Simulation summary

DFT-PBE predicts that the potassium scandium zirconium oxide KScZr₂O₆ (P4/mmm) has a formation enthalpy of -2.85 eV per atom.

WC gives ordered AlAs₀.₅Sb₀.₅ (P3m1) (-1% (0001) biaxial strain) a cell volume per atom of 25.5 A^3/atom.

MACE-MPA-0 (machine-learned potential) gives B2 ScRu (Pm-3m) (-3.6% strain applied along the [001] axis) (remark: without LO-TO splitting) an ω_max(Γ) of 178 cm^-1.

MACE-MPA-0 (machine-learned potential) gives CeZnSbO (P4/nmm) a cell volume per atom of 20.8 A^3/atom.

DFT-PBE predicts that the copper gallium aluminum oxide Cu₂GaAlO₄ (P2/m) (5 GPa) has an electron effective mass of 0.55 m_e.

DFT-PBEsol predicts that NbMo2CrN4 (P-6m2) has a density of states within about 0.2 eV of the Fermi energy of 0.464 states/eV per atom.

DFT-PBEsol predicts that ordered AlP₀.₅As₀.₅ (R3m) (+1% (0001) biaxial strain, out-of-plane dimension fixed) has an ε_s of 11.2.

DFT-PBE gives the cobalt platinum silicide CoPtSi₄ (R-3m) a crystal density of 6.978 g/cm^3, a mean nearest-neighbor separation of 2.344 Å, a lattice parameter a of 3.913 Å, a lattice constant c of 39.45 Å and an average of the 8 shortest interatomic distances from the Pt site of 2.496 Å.

DFT-PBE predicts that AlBN₂ (P3m1) (-3% (0001) biaxial strain) has a strain component in the direction normal to (0001) of 0.845 %.

r2SCAN+SOC predicts that HfWSiPd (Pmmm) has a density of states within about 0.2 eV of the Fermi energy of 0.521 states/eV per atom.

As measured, RuGe (P213) has a = 4.85 Å (cubic). DFT-PBE gives FeSi-type RuGe a lattice parameter a of 4.893 Å, a crystal density of 9.850 g/cm^3 and a mean nearest-neighbor separation of 2.468 Å.

HSE06@PBE predicts that the gallium aluminum nitride Ga₅AlN₆ (P3m1) has a calculated band gap of 3.21 eV.

MEAM (force field) predicts that Co₂Pd intermetallic (Immm) (+1.5% (001) biaxial strain) has a ΔE vs. the undeformed cell of 7.126 meV per atom and an average of the two in-plane principal stresses (tension taken as positive) of 6.044 GPa.

vdW-DF-cx predicts that Fe₆PtAg intermetallic (P4/mmm) has a density of states within about 0.2 eV of the Fermi energy of 1.042 states/eV per atom, a degree of spin polarisation around E_F of -62.49 % and a largest local spin magnetic moment μ_spin of 2.617 μ_B.

EAM (force field) gives Co₂AgPd intermetallic (P-6m2) (+1.6% strain applied along the [1-100] axis) a ΔE vs. the undeformed cell of 1.633 meV per atom and a stress along the uniaxial loading direction (positive for tension) of 2.380 GPa.

When unstrained NiSi2 (Fm-3m) is measured, the volume is 13.17 Å³/atom (diffraction). DFT (LDA) predicts that CaF2-type nickel disilicide (-0.75% (001) biaxial strain) has a cell volume per atom of 12.6 A^3/atom.